DFT results

Y₂MgAl (P4/mmm, no. 123) was studied in PET-OMAD-S (machine-learned potential), where its volume per atom equals 24.5 Å3/atom.
NiZnGaAl (F-43m, no. 216) was studied in r²SCAN+rVV10, where its volume per atom equals 13.1 Å3/atom.
InAl₇N₅AsP₂ (Pm, no. 6) was studied in r2SCAN meta-GGA, where its volume per atom equals 14.5 Å3/atom.
Within rigid-ion Morse (force field), ordered Ge₀.₅Si₀.₅O₂ (Cmmm, no. 65) (-0.8% (010) biaxial strain) is found to have a volume per atom of 8.8 Å3/atom.
Within MACE-MPA-0 (machine-learned potential), Ti2W2GeSi (P4mm) is found to have a volume per atom of 15.8 Å3/atom.
scheelite-type yttrium orthovanadate (I4₁/a, no. 88) (-2% (100) biaxial strain) was studied in MACE-MPA-0+D3(BJ) (machine-learned potential), where its volume per atom equals 11.9 Å3/atom. Measurements on unstrained YVO4 (I41/amd) find a volume of 13.28 Å³/atom (diffraction).
Ag4Co (I4/m) was studied in r2SCAN meta-GGA, where its volume per atom equals 16.3 Å3/atom.
Within r²SCAN+D3(BJ)-ATM+SOC, CsRb5Au4I2 (C2) is found to have a volume per atom of 44.9 Å3/atom.
Within HSE06 hybrid DFT, Sc2LiGa (I4/mmm) is found to have a volume per atom of 19.1 Å3/atom.
TiW₂ (Fd-3m, no. 227) was studied in DFT (PBEsol), where its volume per atom equals 16.9 Å3/atom.
Li₂CdSiTe₄ (I-42m, no. 121) was studied in MS1, where its volume per atom equals 30.6 Å3/atom.
Within DFT-LDA, L12 PdCu₃ (at 3 GPa) is found to have a volume per atom of 11.7 Å3/atom. When PdCu3 (Pm-3m) at ambient pressure is measured, the volume is 12.56 Å³/atom (diffraction).
Within rVV10, H₂AsPZrO₆ (P3m1, no. 156) is found to have a volume per atom of 13.3 Å3/atom.
Within LAK, hexagonal Pd₂Ge (P-62m, no. 189) (-1% (0001) biaxial strain) is found to have a volume per atom of 16.0 Å3/atom.
HfNbF₆ (Fm-3m, no. 225) was studied in DFT-LDA (remark: doubtful: a missing or small moment may come from starting with too little spin, or none), where its volume per atom equals 17.0 Å3/atom.
ordered Ga₀.₂₅Al₀.₇₅Sb (I-42m, no. 121) was studied in DFT (PBEsol), where its volume per atom equals 29.2 Å3/atom.
Hg4SiGe3 (Pmm2) was studied in HSE06 hybrid DFT, where its volume per atom equals 27.3 Å3/atom.
Within r2SCAN meta-GGA, Cu₃InSnSe₂ (R-3m, no. 166) is found to have a volume per atom of 19.3 Å3/atom.
Within r2SCAN meta-GGA, zinc-blende magnesium selenide (-0.8% (001) biaxial strain) is found to have a volume per atom of 26.0 Å3/atom.
BaRh₂AsP (I4mm, no. 107) was studied in r2SCAN meta-GGA, where its volume per atom equals 20.6 Å3/atom.
AgCuBr6 (P312) was studied in SevenNet-l3i5 (machine-learned potential) (remark: doubtful: it relaxed to a cell whose proportions differ from the given one's by over 8%), where its volume per atom equals 26.9 Å3/atom.
Y2ScInN4 (P4/mmm) (-0.5% biaxial strain in the (001) plane) was studied in PET-MAD-S 1.6 (machine-learned potential), where its volume per atom equals 13.3 Å3/atom.
Within r2SCAN meta-GGA, Li₃SbSe₄ (I-42m, no. 121) is found to have a volume per atom of 25.3 Å3/atom.
TiRhZn (C2/c, no. 15) was studied in r2SCAN meta-GGA, where its volume per atom equals 14.4 Å3/atom.
Within HSE06 hybrid DFT, TiGa2Al3 (P-4m2) is found to have a volume per atom of 16.8 Å3/atom.
Within PET-MAD-S 1.6 (machine-learned potential), Zr8SeS3 (Imm2) is found to have a volume per atom of 20.9 Å3/atom.
Within OFR2, ordered HgSn₀.₅Ge₀.₅P₂ (I-4, no. 82) is found to have a volume per atom of 23.7 Å3/atom.
Nb₂InC (niobium indium carbide) (R3m, no. 160) was studied in r2SCAN meta-GGA, where its volume per atom equals 15.8 Å3/atom.
Within HSE06 hybrid DFT, Pt₅Ag (P4/mmm, no. 123) is found to have a volume per atom of 15.5 Å3/atom.
Ca₃Mg₂Cu₂As₄ (P-3m1, no. 164) was studied in DFT (PBEsol), where its volume per atom equals 20.9 Å3/atom.
HfIr₂In (I4/mmm, no. 139) was studied in HISS, where its volume per atom equals 16.6 Å3/atom.
Within DFT (PBEsol), RuAsO₄ (I4₁md, no. 109) is found to have a volume per atom of 10.2 Å3/atom.